DFT results

At the HSE06@PBE level, 2H-GeSi shows a theoretical band gap of 0.97 eV. In experiments on Si0.5Ge0.5 (alloy, amorphous), the optical gap is 1.45 eV (film, hydrogenated a-Si,Ge:H, about 50 at.% Ge, glow discharge, Tauc plot).
At the r²SCAN level, the AlNW2(10-10) surface (P63/mmc) (7.4 Å film) shows a density of states within about 0.2 eV of the Fermi level of 0.556 states/eV per atom.
According to rev-vdW-DF2, a sheet of ZrSSe (P-3m1) (3 layers) has a cleavage energy of 0.35 J/m2.
At the PET-OMAD-S (machine-learned potential) level, zircon-type BNbO4 shows a volume of 8.8 Å³/atom. Measurements on BNbO4 (I41/amd) find a volume of 8.81 Å³/atom (diffraction).
According to GGA-PBEsol, the GePt2Si(010) surface (Pmc21) (18.1 Å film) has a density of states within about 0.2 eV of the Fermi level of 0.395 states/eV per atom.
At the GGA-PBEsol level, a neutral silicon-on-germanium antisite in GeN2OSi (Cm) (30-atom cell, from the pure elements) shows a defect formation energy of -2.64 eV.
According to r2SCAN+D3(BJ), the (100) surface plane of stishovite (O2Si) (P42/mnm) (10.6 Å film) has an electron affinity of 3.73 eV. In experiments on O2Si (phase not stated), the electron affinity is 0.9 eV.
At the r²SCAN level, the ILa2Ni2(11-20) surface (P-6m2) (4.1 Å film) (remark: doubtful) shows a density of states within about 0.2 eV of the Fermi level of 0.490 states/eV per atom.